According to vdW-DF3-opt1, Pb₄GeS₃Se₂ (space group I4mm) has a theoretical band-gap energy of 0.34 eV. According to r²SCAN+SOC, InB₄P₃As₂ (space group I4̄m2) has a DOS within ~0.2 eV of EF of 0.236 states/eV per atom. At the AM05 level, YInV₂O₈ (space group I4̄) shows an atomic volume of 11.4 Å³ per atom. At the rVV10 level, B19 VPt (+1.5% axial strain in the [001] direction) shows an atomic volume of 14.7 Å³ per atom. In experiments on unstrained VPt (P4/mmm), the volume is 14.08 Å³/atom (diffraction). At the HSE06 hybrid DFT level, RbKO₂ (space group C2/c) shows a shortest K–X distance (X in the first shell) of 2.688 Å and a maximum distance from K to its first-shell neighbors of 2.885 Å. According to r²SCAN+rVV10, Pb₃Zn₂Se₅ (space group R3m) (same cell size and shape as Pb₃Zn₂S₅) has a lowest ω_opt(Γ) (< 0 if imaginary) of 12.37 cm^-1. According to HSE06 hybrid DFT, CaAgRhH₆ (space group F4̄3m) (-1.5% axial strain in the [001] direction) has a theoretical band-gap energy of 3.32 eV. According to LAK, L12 Fe₃Ge ((001) plane strained biaxially by +1.6%) has a net magnetic moment μ of 2.01 Bohr magnetons per atom. In experiments on unstrained Fe3Ge (cubic, Pm-3m), the saturation moment per atom is 1.65 μB. At the r2SCAN meta-GGA level, LaScSi (space group P4/nmm) shows an atomic volume of 25.4 Å³ per atom. At the optB88-vdW level, gallium phosphide (space group P6̄m2) shows an atomic volume of 18.4 Å³ per atom. Measurements on GaP (F-43m) find a volume of 20.24 Å³/atom (diffraction). According to DFT (PBEsol), PtRh₃ (space group Cmmm) has a DOS within ~0.2 eV of EF of 1.466 states/eV per atom, a Fermi-surface average of vF of 4.158 10⁵ m/s, an intraband plasma frequency ωp (isotropic average) of 8.924 eV and a mean ρ0 × λ over crystal directions of 3.560 10⁻¹⁶ Ω m². At the HSEsol+SOC level, TiS (space group P-6m2) shows a DOS within ~0.2 eV of EF of 0.104 states/eV per atom. According to HSE06 hybrid DFT, Sr4SnP (space group P4/mmm) (remark: doubtful: it includes the strain energy of another functional's geometry) has an E_form of -0.76 eV per atom. According to HSE06 hybrid DFT, GaAlN2 (space group P4/mmm) (+3% uniaxial strain along [100]) has a theoretical smallest direct gap of 3.047 eV. At the DFT (PBEsol) level, GeSiS₄ (space group I4̄) (remark: doubtful) shows a hole effective mass mh* harmonically averaged over directions of 1.103 m_0. At the WC level, CdHgSeTe (space group Pm) (+1.6% uniaxial strain along [001]) shows an atomic volume of 31.8 Å³ per atom. According to HSE06 hybrid DFT, In₄AlGaN₆ (space group Pm) has an E_form of -0.22 eV per atom. At the rVV10 level, Cu2TiSnO6 (space group Pmm2) (remark: not the ground state; without LO-TO splitting) shows a maximum zone-center phonon frequency (no LO-TO splitting) of 709 cm^-1. At the MACE-MPA-0 (machine-learned potential) level, WSi₃C₄ (space group Amm2) ((001) plane strained biaxially by -3%) (remark: without LO-TO splitting) shows a maximum zone-center phonon frequency (no LO-TO splitting) of 746 cm^-1. According to MGGAC, Mg₂SSe (space group P4̄m2) (+2.4% [001] uniaxial strain, lateral dimensions fixed) has a theoretical band-gap energy of 4.08 eV. According to PBEsol+D3, K₄CdBi₂ (space group R3̄m) has an E_form of -0.31 eV per atom. At the r2SCAN meta-GGA level, InAl₂N₂P (space group Cm) shows an atomic volume of 15.2 Å³ per atom. According to DD-RSH-CAM, Ba₂MgTe₂Cl₂ (space group I4/mmm) has a theoretical band-gap energy of 2.83 eV. According to HSE06 hybrid DFT, TiMoGe (space group Pmmn) has a theoretical band-gap energy of 0.00 eV.